Computed values

GdCd4O10B3 (Cm, monoclinic) was studied in r²SCAN, where its volume per atom equals 12.0 Å^3/atom. Measurements on it find a volume of 12.04 Å³/atom (293 K, diffraction).
Within r²SCAN, In2NbO3 (P21/c) is found to have a volume per atom of 16.7 Å^3/atom.